Calculated properties

ThFe2 [No. 227], under 9 GPa
functional: r2SCAN
volume: 16.1 Å³/atom
lab value: ThFe2 (I4/mmm) at ambient pressure: volume = 26.69 Å³/atom (diffraction)

Ta2TiVC4 [No. 10], +2% biaxial strain parallel to (001)
functional: LDA (VWN)
density of states within about 0.2 eV of the Fermi level: 0.418 states/eV per atom

HfPdSi [No. 62], under 15 GPa
functional: r2SCAN+rVV10
lowest optical phonon at the zone centre (negative if imaginary): 116.8 cm⁻¹

aluminum arsenide (AlAs), uniaxial strain ∥ [001]: +1.5%
functional: PBE
static dielectric constant: 11.7
lab value: unstrained AlAs (zincblende, F-43m): static permittivity = 10.1 (298 K)

SbHF2 [No. 123]
functional: PBE
density: 3.312 g/cm³
mean distance to the nearest neighbour: 2.137 Å
lattice constant a: 4.416 Å
lattice constant c: 4.133 Å
mean distance from the Sb site to its 6 nearest neighbours: 2.161 Å

L12 Ni3Pd [No. 221]
functional: PBEsol
spin polarisation near the Fermi level: -78.98 %
shear modulus (Hill average): 92.73 GPa
Young's modulus (Hill average): 243.2 GPa
elastic constant C11: 293.0 GPa
elastic constant C12: 176.1 GPa
elastic constant C44: 126.3 GPa

In2GaN2Sb [No. 156]
functional: LDA
formation energy: -0.26 eV/atom

SnSi2O6 [No. 5], uniaxial strain ∥ [100]: -2%
functional: LDA
computed band gap: 3.36 eV

NaHZr2O5 [No. 8]
functional: PBE+D3(BJ)
volume: 12.9 Å³/atom

germanium telluride (GeTe) [No. 194]
functional: r2SCAN
volume: 27.3 Å³/atom
lab value: GeTe (Fm-3m): volume = 26.81 Å³/atom (diffraction)

Ni3IrGe2Si2 [No. 107], uniaxial strain ∥ [110]: -1%
functional: CHGNet 0.3.0 (machine-learned potential)
volume: 13.1 Å³/atom

α-quartz SiO2 [P3221]
functional: PBEsol
volume: 12.9 Å³/atom
lab value: volume = 13.03 Å³/atom (diffraction)

La3YO6 [R-3], -2% biaxial strain in the (0001) plane
functional: PBE
volume: 17.4 Å³/atom

YAl3N4 [No. 12]
functional: SevenNet-l3i5+D3(BJ) (machine-learned potential)
volume: 9.9 Å³/atom

Li2TaNbO6 [No. 148], under 3 GPa
functional: PBE
computed band gap: 2.85 eV

TbAl4 [No. 74], -1% biaxial strain parallel to (001)
functional: MACE-MPA-0 (machine-learned potential)
volume: 18.8 Å³/atom

Tm2Cr3SnGe4 [No. 15]
functional: PBE
volume: 18.4 Å³/atom

Sn3GeSSe7, sheet
functional: HSE06
remark: doubtful
electron affinity: 5.26 eV

Si3CGe2 [No. 156]
functional: GFN1-xTB (tight binding)
volume: 18.9 Å³/atom

ordered HgS0.8Se0.2 [No. 71]
functional: PET-MAD-S 1.6 (machine-learned potential)
lowest optical phonon at the zone centre (negative if imaginary): -146.2 cm⁻¹

ordered In0.5Ga0.5Se [No. 160], +1% biaxial strain parallel to (0001)
functional: LDA
remark: without LO-TO splitting
highest zone-center phonon frequency: 267 cm-1

Li2V3InO8 [No. 12]
functional: PBE+U
volume: 11.6 Å³/atom

LiMg14Ti [No. 38]
functional: revPBE
net magnetic moment: 0.07 μB/atom

potassium bifluoride (KHF2) [No. 140], uniaxial strain ∥ [100]: +1.5%
functional: PET-OMat-S+D3(BJ) (machine-learned potential)
energy relative to the unstrained cell: 0.365 meV/atom
uniaxial stress, positive in tension: 0.562 GPa

Ta2RuNiSi2 [No. 166], in the unit cell of Hf2RuNiSi2
functional: LDA
mean distance to the nearest neighbour: 2.485 Å
mean distance from the Ta site to its 7 nearest neighbours: 2.671 Å

SrHg2CO [No. 156]
functional: SevenNet-l3i5 (machine-learned potential)
formation energy: -0.14 eV/atom

Pb8SSe7 [Pmmm]
functional: LDA
formation energy: -0.61 eV/atom

ordered InP0.5Sb0.5 [No. 156]
functional: PET-MAD-S 1.6 (machine-learned potential)
lowest optical phonon at the zone centre (negative if imaginary): 42.15 cm⁻¹

Lu2InGaO6 [No. 187]
functional: MACE-MPA-0+D3(BJ) (machine-learned potential)
volume: 12.8 Å³/atom

Mg2PCl [No. 187]
functional: LDA
formation energy: -0.96 eV/atom

Sr2OI2 [No. 65]
functional: PBEsol
computed band gap: 2.25 eV

In3P2As [No. 119]
functional: PET-OMAD-S (machine-learned potential)
remark: without LO-TO splitting
highest zone-center phonon frequency: 314 cm-1